Computed values

SrNi (P63/mmc); DFT-LDA (remark: doubtful: it includes the strain energy of another functional's geometry); enthalpy of formation 0.05 eV per atom
V3Mo2 (R-3m), external pressure of 12 GPa; r2SCAN meta-GGA; cell length a 4.177 angstrom; cell length c 13.35 angstrom; ρ 8.513 g/cc; average nearest-neighbor distance 2.558 angstrom; minimum first-shell distance around V 2.553 angstrom; longest V–neighbour distance in the first coordination sphere 3.001 angstrom
ordered InP0.5As0.5 (R-3m); GFN1-xTB (tight binding); C44 18.29 GPa; VRH Poisson's ratio 0.349; HV (empirical estimate) 2.515 GPa; longitudinal sound velocity vl (polycrystalline) 3.805 km s⁻¹; polycrystalline transverse sound velocity 1.831 km s⁻¹; Debye temperature (elastic) 201.7 K
ordered In0.5Al0.25Ga0.25P0.5Sb0.5 (Pm); r2SCAN meta-GGA; lowest optical phonon frequency at Γ (imaginary shown as negative) 47.66 cm⁻¹
CsInBr3 (Imm2); r2SCAN meta-GGA; electron band mass 1.25 m₀
Mg3Al (Fm-3m); revTPSS; volume 20.5 Å3/atom
K2Pb2S3 (C2/m); rVV10; calculated energy gap 0.92 eV
SrAuIn2Ge (I4mm); PET-MAD-S 1.6 (machine-learned potential); lowest optical phonon frequency at Γ (imaginary shown as negative) 55.06 cm⁻¹
Au2In3Sb (P-4m2); DFT (PBEsol); ρλ along the c-axis 16.03 10⁻¹⁶ Ω m²
Ir4CuAl3 (P4/mmm); r2SCAN+rVV10 (remark: doubtful: it includes the strain energy of another functional's geometry); enthalpy of formation -0.77 eV per atom
CaAgIn (I4/mmm); r2SCAN meta-GGA; volume 26.2 Å3/atom
SrCuRuGe2 (I-4m2); DFT (PBEsol); intrinsic resistivity at 300 K 37.6 uOhm cm
Sc2AsN (P4/mmm); DFT-LDA (remark: doubtful: it includes the strain energy of another functional's geometry); alloy formation enthalpy from the Fm-3m parent compounds ScN and ScAs 562.3 meV atom⁻¹
Mg5STe4 (I-4m2); DFT (PBEsol); bulk modulus B0 39 GPa
galena (lead monosulfide) (Fm-3m), shear strain of +3% between the [110] and [001] directions; rev-vdW-DF2; calculated minimum direct band gap 0.498 eV; vs lab value: unstrained PbS (rocksalt, Fm-3m): smallest direct gap 0.41 eV (300 K, direct)
TiCuZnIn (F-43m); DFT (PBEsol); enthalpy of formation -0.06 eV per atom
CsAcSe2 (P63/mmc); DFT (PBEsol); volume 37.3 Å3/atom
BaZrPb2O6 (P4mm); SevenNet-l3i5 (machine-learned potential) (remark: doubtful: it relaxed to a cell whose proportions differ from the given one's by over 8%); enthalpy of formation -2.04 eV per atom
rhombohedral lanthanum gallium oxide; DFT (PBEsol); volume 11.7 Å3/atom; vs lab value: volume 11.91 Å³/atom (diffraction)
Co2Ga3 (P-3m1); DFT (PBEsol); enthalpy of formation -0.30 eV per atom
CsHgInI6 (P312); DFT-LDA; VRH shear modulus G 3.47 GPa; VRH Young's modulus 9.58 GPa; C11 22.72 GPa; C12 13.01 GPa; C13 11.48 GPa
SrZnSi (P63/mmc); HSE06 hybrid DFT; volume 24.1 Å3/atom
MgHg2MnTe4 (P-4m2); PET-OMat-S (machine-learned potential) (remark: not the ground state); bulk modulus B0 35 GPa
gadolinium orthoniobate (GdNbO4) (I41/amd); HSE06 hybrid DFT; volume 15.0 Å3/atom